{"formula": "MgSiAsP", "sg": "I212121", "xc": "AMSET (on r2SCAN's bands)", "μ_n in the cell [cm²/Vs]": 403.7, "μ_h in the photovoltaic cell [cm²/Vs]": 257.9}
{"formula": "triiron tetraoxide (Fe3O4)", "sg": "Imma", "xc": "PBEsol+DMFT at 600 K", "magnetic-ion share of the DOS at whichever edge of that gap has the smaller share [%]": 63}
{"formula": "orthorhombic molybdenum hemicarbide", "xc": "DFT-r2SCAN", "E_form [eV atom⁻¹]": -0.13, "measured": "formation enthalpy = -52.3 kJ/mol (orthorhombic, 298 K)"}
{"formula": "Ti4GeSb2", "sg": "I4/mcm", "xc": "DFT-r2SCAN", "remark": "the magnetic order is undecided", "largest local moment [μB]": 0.40, "saturation magnetization [T]": 0.00, "magnitude of the spin polarisation of the Fermi-level density of states [%]": 0.00, "energy gain of the FM state over the most stable alternative spin configuration [meV per magnetic atom]": -4}
{"formula": "Al2CTe (102) surface", "sg": "I-42d", "xc": "DFT-r2SCAN", "specific surface energy [J m⁻²]": 1.09}
{"formula": "PaCo3", "sg": "Pm-3m", "xc": "OFR2", "largest local moment [μB]": 0.66, "saturation magnetization [T]": 0.31, "magnitude of the spin polarisation of the Fermi-level density of states [%]": 68, "energy gain of the FM state over the most stable alternative spin configuration [meV per magnetic atom]": 34}
{"formula": "Fe5SiO8", "sg": "R3m", "case": "transition: Curie", "xc": "HSE06 fit to orders, Monte Carlo", "T_C (HSE06, energy mapping) [K]": 553}
{"formula": "calcium nickel oxide (CaNi4O8)", "sg": "R-3m", "xc": "DFT-r2SCAN", "total magnetic moment per atom [μB per atom]": 0.00}
{"formula": "yttrium pentaphosphide (YP5)", "sg": "P21/m", "xc": "DFT-r2SCAN", "E_form [eV atom⁻¹]": -0.66}
{"formula": "hafnium platinum antimonide (Hf3Pt3Sb4)", "sg": "I-43d", "xc": "DFT-r2SCAN", "volume per atom [A^3/atom]": 20.8}
{"formula": "GaTi2N MAX phase", "xc": "PBEsol+DMFT at 600 K, paramagnetic", "correlation-induced mass enhancement calculated with DMFT": 1.17, "Sommerfeld constant per formula unit calculated within DMFT [mJ/(mol K²)]": 5.1, "equal-time local moment from DMFT [μB]": 1.535, "long-time μ_loc (DMFT) [μB]": 0.07, "paramagnetic DMFT band gap [eV]": 0.0}
{"formula": "Ca8As5Br", "sg": "I-4", "xc": "r2SCAN+rVV10", "bulk modulus K [GPa]": 46}
{"formula": "P2-type sodium cobalt oxide", "xc": "r2SCAN+rVV10", "elastic shear modulus [GPa]": 98, "elastic modulus [GPa]": 246}
{"formula": "chalcopyrite copper aluminum selenide", "xc": "r2SCAN+rVV10", "volume per atom [A^3/atom]": 21.4, "measured": "volume = 21.54 Å³/atom (diffraction)"}
{"formula": "scandium gallium oxide (Sc9Ga3O2)", "sg": "P-3m1", "xc": "DFT-r2SCAN", "calculated density [g/cm^3]": 4.31, "ΔE vs. competing phases [meV per atom]": 23, "cohesive energy E_c [eV atom⁻¹]": 4.87, "total density of states (TDOS) at E_F [per eV per atom]": 0.51}
{"formula": "LiNiO2", "sg": "C2/m", "xc": "r2SCAN+DMFT at 600 K", "magnetic-ion share of the DOS at whichever edge of that gap has the smaller share [%]": 54}
{"formula": "Sm4Cd3", "sg": "R-3", "xc": "DFT-r2SCAN", "elastic shear modulus [GPa]": 14, "elastic modulus [GPa]": 38}
{"formula": "lead aluminate (PbAl2O4)", "sg": "Ama2", "xc": "DFT-r2SCAN", "elastic shear modulus [GPa]": 41, "elastic modulus [GPa]": 105}
{"formula": "ordered Hf0.5Ti0.5Ru", "sg": "Fm-3m", "xc": "the RPA on formation and cohesion (on r2SCAN's orbitals)", "RPA atomization energy per atom [eV atom⁻¹]": 6.80}
{"formula": "calcite-type VBO3", "sg": "R-3c", "case": "u: 8.1, double counting: following, bands: r2scan, kelvin: 600", "xc": "r2SCAN+DMFT at 600 K with U = 8.1 eV", "share of the density of states projected onto magnetic ions at the poorer gap edge in dynamical mean-field theory (0 if there is no gap or a wide band sets it) [%]": 90}
{"formula": "potassium copper vanadium sulfide (KCu2VS4)", "sg": "Ama2", "xc": "DFT-HSE06", "theoretical band gap [eV]": 2.11}
{"formula": "Li6Pd2Si", "sg": "R-3m", "case": "(11-20) surface", "xc": "DFT-r2SCAN", "vacuum work function [eV]": 2.74}
{"formula": "SnCoNb half-Heusler", "xc": "the relaxation of a second structure type (r2SCAN)", "DFT bandgap change ΔE_g on going to the PbFCl-type phase [eV]": -1.17, "volume change on transformation to the PbFCl-type structure [%]": 1.7}
{"formula": "LaSnBi", "sg": "Cmcm", "case": "(021) surface", "xc": "DFT-r2SCAN", "vacuum work function [eV]": 4.29}
{"formula": "Mn3Si2Se6", "sg": "P-31c", "xc": "DFT-HSE06", "theoretical smallest direct band-gap energy E_g,dir [eV]": 2.39, "theoretical energy gap including spin-orbit interaction [eV]": 2.10}
{"formula": "CoInSn intermetallic", "sg": "Pnma", "case": "(010) face", "xc": "DFT-r2SCAN", "specific surface energy [J m⁻²]": 0.85}
{"formula": "gallium zirconium nitride (GaZrN2)", "sg": "P4/mmm", "xc": "DFT-r2SCAN", "total magnetic moment per atom [μB per atom]": 0.00}
{"formula": "alpha-zinc metaphosphate", "sg": "C2/c", "xc": "DFT-HSE06", "theoretical smallest direct band-gap energy E_g,dir [eV]": 7.19}
{"formula": "Li3Zn3Ti6O16", "sg": "P21", "xc": "r2SCAN+U", "E_form [eV atom⁻¹]": -2.84}
{"formula": "sodium bismuth oxide (Na3BiO4)", "sg": "P2/c", "xc": "AMSET (on r2SCAN's bands)", "μ_n in the cell [cm²/Vs]": 42.4, "μ_h in the photovoltaic cell [cm²/Vs]": 1.0}
{"formula": "Mn5Ga3 intermetallic", "sg": "Cmmm", "case": "(221) face", "xc": "DFT-r2SCAN", "specific surface energy [J m⁻²]": 1.29}
{"formula": "zirconium nickel arsenide (Zr2NiAs2)", "sg": "P63/mmc", "xc": "DFT-r2SCAN", "total magnetic moment per atom [μB per atom]": 0.00}